Computed values

1. Cu2CdGeTe2S2 (C2), temperature: 600, bands: hse06, carriers: holes, doping: 19: perturbation theory (r2SCAN) ε∞ (AMSET input) 11.1
2. cubic indium selenide In3Se4 (P-43m): r2SCAN+rVV10 magnetization M 0.00 μB per atom
3. hexagonal CaNi2Cu3 intermetallic (P6/mmm): r2SCAN meta-GGA photon-energy span of the hyperbolic band 0.00 eV, chroma 8, L* value 77, a* (+ red, − green) 6, b* component in CIE L*a*b* color space -6, lowest plasma energy Ep over electric-field directions 4.51 eV
4. hexagonal Hf6CoBi2 intermetallic (P-62m), (11-20)-oriented surface, spin polarization neglected: r2SCAN meta-GGA γ_surf 1.44 J/m²
5. orthorhombic cadmium beryllium selenide CdBeSe2 (Pna21): phonons at Γ and the response to a field (r2SCAN+rVV10) relative permittivity εr (static, AMSET input) 9.2, effective POP energy 30 meV
6. monoclinic CoSnP2O8 (C2/m), temperature: 300, grain: 50: Boltzmann equation in r2SCAN+U mean fractional linewidth ⟨Γ/ω⟩ at T = 300 K from the r2SCAN+U phonon Boltzmann equation 1.66 %, coherence fraction κC/κL at 300 K (r2SCAN+U, BTE) 3.60 %
7. tetragonal Sc4Pd3Cu intermetallic (P4/mmm): DFT (PBEsol) Allen–Dynes logarithmic average frequency 10.9 meV, electron–phonon coupling constant times mean square phonon energy 83 meV²
8. RhPBr2 (C2/m), temperature: 300: r2SCAN+rVV10 lattice thermal conductivity along [001] at 300 K obtained by solving the BTE with r2SCAN force constants 9.81 W m-1 K-1
9. cubic PbSe (lead selenide) (Pm-3m): r2SCAN+rVV10 E_form -0.43 eV per atom; vs lab value: PbSe (Fm-3m): formation enthalpy -99.5 kJ/mol (298.15 K, recalculated from 473-573 K data, electrochemical cell)
10. tetragonal InBa2O3Cl (P4/nmm), temperature: 300: derived from AMSET without the carriers' screening of phonons (r2SCAN's bands fitted to HSE06's, with spin-orbit coupling), and from the phonons' Boltzmann equation (r2SCAN) dimensionless figure of merit at 600 K, optimized over hole concentration, with the phonon thermal conductivity scaled from 300 K 0.088
11. CaMo5O8 (P21/c): r2SCAN meta-GGA average volume per atom 11.5 Å^3/atom
12. orthorhombic strontium thorium selenide Sr3ThSe7 (Imm2): strained cells' stresses (r2SCAN+rVV10) P-wave modulus (AMSET input) 79 GPa
13. orthorhombic SmAuGa intermetallic (Pnma), (100)-oriented surface: r2SCAN meta-GGA γ_surf 1.34 J/m²
14. rock salt yttrium nitride: r2SCAN meta-GGA magnetization M 0.00 μB per atom
15. trigonal manganese titanium sulfide MnTi2S6 (P-3m1): r2SCAN+rVV10 mean free path above which phonons carry half of the heat at 300 K (Boltzmann transport, r²SCAN) 47.3 nm, four-phonon contribution to the total scattering rate of heat-carrying phonons at 300 K (BTE, r2SCAN) 8.2 %
16. monoclinic nickel copper boride Ni2CuB (C2/m): r2SCAN meta-GGA r2SCAN electron-phonon resistivity at 300 K in the lowest-resistivity direction, including any SOC correction 7.39 μΩ·cm
17. chalcopyrite silver gallium sulfide (I-42d): phonons at Γ and the response to a field (r2SCAN) relative permittivity εr (static, AMSET input) 9.0, effective POP energy 37 meV
18. orthorhombic tantalum oxide Ta3O8 (Pmma): r2SCAN meta-GGA bulk modulus B 190 GPa
19. monoclinic Sc2GeTe4 (C2/m), temperature: 300: Boltzmann equation in r2SCAN+rVV10 isotropic average of the lattice thermal conductivity tensor at 300 K (Boltzmann transport, r2SCAN meta-GGA) 1.45 W m-1 K-1, lattice thermal conductivity along the least conductive direction at 300 K (BTE, r2SCAN) 1.06 W m-1 K-1, lattice thermal conductivity anisotropy ratio κ_max/κ_min at 300 K (BTE, r2SCAN) 1.80, average phonon linewidth-to-frequency ratio at 300 K from the Boltzmann transport equation with r2SCAN 4.14 %, r2SCAN BTE coherent share of κ_lat at 300 K 12.07 %
20. orthorhombic ScGeTe4 (041) surface (Cmc21): r2SCAN+D4 γ_surf 0.20 J/m²
21. AgCu2SbS4 (I-42m): r2SCAN meta-GGA EPC constant λ at a p-type doping level of 0.1 holes/atom (r2SCAN) 0.29, logarithmic average frequency of the Eliashberg function α²F(ω) from r2SCAN with 0.1 doped holes per atom 13.7 meV, anisotropic Tc at a doping of 0.1 holes per atom (r2SCAN) 0.0 K, superconducting critical temperature Tc at a hole concentration of 0.1 per atom in r2SCAN 0.0 K
22. ZnSiAsP (I212121): Boltzmann equation in the hybrid HSE06 relative coherence contribution to the lattice thermal conductivity at 300 K (BTE, HSE06) 0.00 %, anisotropy factor κ_lat(max)/κ_lat(min) at T = 300 K from the BTE with the HSE06 hybrid functional 1.05, lattice thermal conductivity along the least conductive direction at 300 K (BTE, HSE06) 19.12 W m-1 K-1, phonon ⟨Γ/ω⟩ at 300 K (HSE06, BTE) 0.70 %, directionally averaged HSE06 κL at 300 K 19.72 W m-1 K-1
23. orthorhombic samarium indium telluride Sm2InTe (Cmcm): Boltzmann equation in r2SCAN r2SCAN BTE coherent share of κ_lat at 300 K 2.38 %, average phonon linewidth-to-frequency ratio at 300 K from the Boltzmann transport equation with r2SCAN 0.88 %
24. hexagonal AcN (actinium nitride) (P63mc), temperature: 300, mass of: N, mass: 227.0: Boltzmann equation in r2SCAN+rVV10, with N's mass set to 227 orientation-averaged phonon thermal conductivity at 300 K from the Boltzmann transport equation using r²SCAN and a modified mass for one element 6.86 W m-1 K-1, r2SCAN Boltzmann-transport lattice thermal conductivity κl along the best-conducting direction at 300 K after mass substitution on one element 7.98 W m-1 K-1, minimum over directions of the lattice thermal conductivity κl at 300 K from r2SCAN Boltzmann transport with mass substitution on one element 6.31 W m-1 K-1, lattice thermal conductivity anisotropy κ_max/κ_min at 300 K with one element's mass changed (BTE, r2SCAN) 1.26, direction-averaged κL at 300 K without isotope scattering (r2SCAN phonon BTE, modified atomic mass for one element) 6.87 W m-1 K-1, mean relative phonon linewidth at 300 K (BTE, r2SCAN, one element's mass changed) 1.31 %
25. L12 yttrium trialuminide (221) surface (Pm-3m): r2SCAN meta-GGA γ_surf 1.14 J/m²
26. orthorhombic strontium magnesium oxide Sr3Mg2O5 (Immm): r2SCAN meta-GGA (remark: without LO-TO splitting) highest Γ-point phonon frequency 585 cm⁻¹
27. orthorhombic SnSe (tin selenide) (Pnma): HSE06+D3 E_form -0.51 eV per atom; vs lab value: formation enthalpy -88.7 kJ/mol
28. Hf3ZrN2 (C2/m): r2SCAN meta-GGA magnetization M 0.00 μB per atom
29. rhombohedral BiAs (bismuth arsenide) (R3m): Meep, on r2SCAN+D4 248 nm extinction ratio as a wire-grid polarizer 15.9 dB, transmittance of the wire-grid polariser at a wavelength of 248 nm 44 %
30. orthorhombic MgAl2S4 (magnesium thioaluminate) (Pnma): HSE06 with spin-orbit coupling where it matters, averaged at 300 K, over all directions average hole effective mass (HSE06) 1.74 m_e
31. orthorhombic LiInSe2 (lithium indium diselenide) (Pna21): r2SCANh calculated minimum direct band gap 2.74 eV, calculated SOC-corrected band gap 2.62 eV, volumetric mass density 4.42 g/cm3, formation energy with respect to competing phases -76 meV per atom; vs lab value: band gap 2.85 eV, band gap 2.83 eV (300 K, UV-vis-NIR transmission), density 4.47 g/cm³ (orthorhombic)
32. orthorhombic strontium vanadium oxide SrV2O5 (Pmmn): r2SCAN meta-GGA bulk modulus B 71 GPa